Calculations on the tetragonal GaPd2BaSb (100) surface in P4/nmm (4.6 Å thick film) with PET-OMAD-S (machine-learned potential) yield a specific surface energy of 0.7 J/m2. With LDA, we obtain for PbSnO3 in R-3 a calculated energy gap of 3.1 eV. As measured, PbSnO3 (Fd-3m) has a band gap of 2.8 eV (powder, UV-vis diffuse reflectance). Calculations on Co3RhTe4Br4 in R3m with HSE06 yield a direction-averaged hole mass mh (harmonic mean) of 0.797 mₑ. Calculations on orthorhombic NiRh4 in Immm with HSE06 yield a density of states within about 0.2 eV of the Fermi energy of 0.896 states/eV per atom. With evGW0@r2SCAN, we obtain for fergusonite NbLaO4 (remark: doubtful: this method may have relaxed the cell to another structure than the given one) a calculated maximum bandgap in the neighbourhood of the Fermi energy of 6.281 eV and a calculated energy separation between the highest filled and lowest empty states of 6.281 eV. In experiments on it, the optical gap is 4.35 eV (from a fit that allows for excitons, at an unstated temperature, by diffuse reflectance, on a powder). Calculations on the (100) surface of Ba2Ag3Se2S2 in I4/mmm (4.8 Å film) with BEEF-vdW yield a workfunction of 4.0 eV. With PBEsol, we obtain for the (110) surface of Ti3TaMn2 in P4/mmm (8.4 Å film) a specific surface energy of 2.5 J/m2. Calculations on the rhombohedral PbLi2Na2Sb2 (0001) surface in R-3m (8.4 Å thick film) with HISS+SOC (remark: doubtful: it includes the strain energy of another functional's geometry) yield a specific surface energy of 0.2 J/m2. Calculations on rhombohedral MoCo2Si3 in R3m with HSEsol yield a calculated energy gap of 0.7 eV. With WC, we obtain for substitutional cadmium on the aluminum site in hexagonal Al2PtHf6 in P-62m (sublattice concentration 1/6) (remark: doubtful: it includes the strain energy of another functional's geometry) an energy of substitution of 1.2 eV. With HSE06, we obtain for substitutional aluminum on the gallium site in orthorhombic GaSr4Si3 in Pmm2 (sublattice concentration 1/4) (remark: doubtful: the average over energy may be far from the value at the Fermi level itself, and can even change the other way) a density of states within about 0.4 eV of the Fermi energy of 0.258 states/eV per atom. Calculations on a neutral missing carbon atom (site 3 of 3) in monoclinic Zr4HfC5 in C2/m (30-atom supercell, referenced to the pure elements) with BEEF-vdW (remark: doubtful: it includes the strain energy of another functional's geometry) yield an E_form of 1.0 eV. With SCAN+rVV10, we obtain for a neutral missing hafnium atom in trigonal TiHfSi in P31m (27 atoms/cell) a density of states within about 0.4 eV of the Fermi energy of 0.734 states/eV per atom. With optB86b-vdW, we obtain for AgZnGaSe3 in Cm (remark: doubtful: it includes the strain energy of another functional's geometry) an enthalpy of formation of -0.5 eV atom⁻¹. Calculations on rhombohedral Sn2Co2CuAg3 in R-3m with PBEsol (remark: doubtful) yield a spin polarisation in the vicinity of the Fermi level of -19.37 % and a largest local spin magnetic moment μ_spin of 0.317 μB. Calculations on a neutral boron interstitial defect in tetragonal GaIr6Ru in P4/mmm (32 atoms/cell) with MS1 yield a density of states within about 0.4 eV of the Fermi energy of 0.622 states/eV per atom. With PBEsol, we obtain for a sheet of AsSeCl (remark: doubtful) an E_vac − E_VBM of 5.7 eV. Calculations on tetragonal Bi4Y5Te in I4/m with PET-OMat-S (machine-learned potential) yield a bulk modulus of 52 GPa. With r2SCAN+rVV10+SOC, we obtain for Ag substituting for Pd in Pt9Pd2Sb in P4/mmm (1 in 8) a density of states within about 0.4 eV of the Fermi energy of 1.031 states/eV per atom. With PBEsol, we obtain for the tetragonal RhIr4 (110) surface in I4/m (12.8 Å thick film) a density of states within about 0.2 eV of the Fermi energy of 1.188 states/eV per atom. Calculations on the trigonal Nb2ZrCN2 (10-10) surface in P-3m1 (8.2 Å thick film) with HSE06 yield a calculated energy gap of 0.0 eV. With PBEsol+DMFT, we obtain for a neutral nickel antisite on the vanadium site in tetragonal GaNiV in I4mm (27 atoms/cell) a max. long-lived d moment (PM state) of 0.441 μB and a largest instantaneous d-shell magnetic moment of 1.954 μB. With HSE03, we obtain for the orthorhombic ZnLa2Ca (001) surface in Immm (12.3 Å thick film) a calculated energy gap of 0.0 eV. Calculations on the orthorhombic In2Ti (100) surface in Cmmm (6.3 Å thick film) with HSE06 yield a density of states within about 0.2 eV of the Fermi energy of 0.562 states/eV per atom.